Calculated properties

- ScNi2Ge in R-3m: r2SCAN meta-GGA volume 14 Å³ per atom
- Hg2O in P3112: r²SCAN+rVV10 volume 19 Å³ per atom
- CaCdO4H4 in Pm: r²SCAN+rVV10 volume 10 Å³ per atom
- LuRbS2 in P-3m1: r²SCAN+rVV10 volume 26 Å³ per atom [expt.: LuRbS2 (R-3m): volume = 26.25 Å³/atom (293 K, diffraction)]
- SnO2 in P-31m: r²SCANh volume 12 Å³ per atom [expt.: SnO2 (P42/mnm): volume = 11.91 Å³/atom (diffraction)]
- ReZrSr2O6 in I4/m: r2SCAN meta-GGA volume 13 Å³ per atom
- UNiGe in Pnma: r2SCAN meta-GGA volume 18 Å³ per atom
- SnMn2Ba2Sb3 in Immm: r2SCAN meta-GGA volume 31 Å³ per atom
- CuLa2TlO6 in P2_1/c: r2SCAN meta-GGA volume 13 Å³ per atom
- VMnMgTe3 in P-6m2: r²SCAN+rVV10 volume 24 Å³ per atom
- MgBa2Cl6 in P2_1/c: r²SCAN+rVV10 volume 27 Å³ per atom
- V8LiO16 in P1: r²SCAN+U volume 10 Å³ per atom
- InBa2BSe5 in P2/m: GGA-PBE volume 32 Å³ per atom
- Nb4SiB4 in Immm: GGA-PBE volume 12 Å³ per atom
- Cr2Al2S5 in P1: r2SCAN meta-GGA volume 20 Å³ per atom
- NaHP2O6 in P-1: GGA-PBE volume 15 Å³ per atom
- Co13Pr2B4 in P-6m2: GGA-PBE volume 12 Å³ per atom
- La5As2Te in I4/mcm: GGA-PBE volume 30 Å³ per atom
- Nb3Ra2RbO10 in Cm: HSE06 hybrid DFT volume 15 Å³ per atom
- Rh5Fe2Sc in I4/mmm: GGA-PBE volume 14 Å³ per atom
- Be2Ni2Th in I4/mmm: r2SCAN meta-GGA volume 14 Å³ per atom
- Sr2MnReO6 in C2/m: r2SCAN meta-GGA volume 13 Å³ per atom
- In2ZnS4 in Cmc2_1: GGA-PBE volume 22 Å³ per atom [expt.: In2ZnS4 (R3m): volume = 22.90 Å³/atom (diffraction)]
- TiMgSb2O6 in R3: r²SCAN+rVV10 volume 15 Å³ per atom
- Ba2H3PO4(HPO3)2 in P1: r2SCAN meta-GGA volume 13 Å³ per atom
- V2O5 in Cc: r²SCAN+rVV10 volume 13 Å³ per atom [expt.: V2O5 (Pmmn): volume = 12.80 Å³/atom (292 K, diffraction)]
- Cu6Ca2P5 in I4/mmm: r2SCAN meta-GGA volume 15 Å³ per atom
- Au2IBr in C2/m: r²SCAN+rVV10 volume 30 Å³ per atom
- MnSbF8 in Cmcm: r²SCAN+U+rVV10 volume 14 Å³ per atom
- FeLiO2 in P4_12_12: GGA-PBE volume 12 Å³ per atom
- ThSO8Se in I-4m2: r2SCAN meta-GGA volume 15 Å³ per atom
- Co3TeO6 in C2/c: r²SCAN+U volume 11 Å³ per atom [expt.: volume = 11.28 Å³/atom (292 K, diffraction)]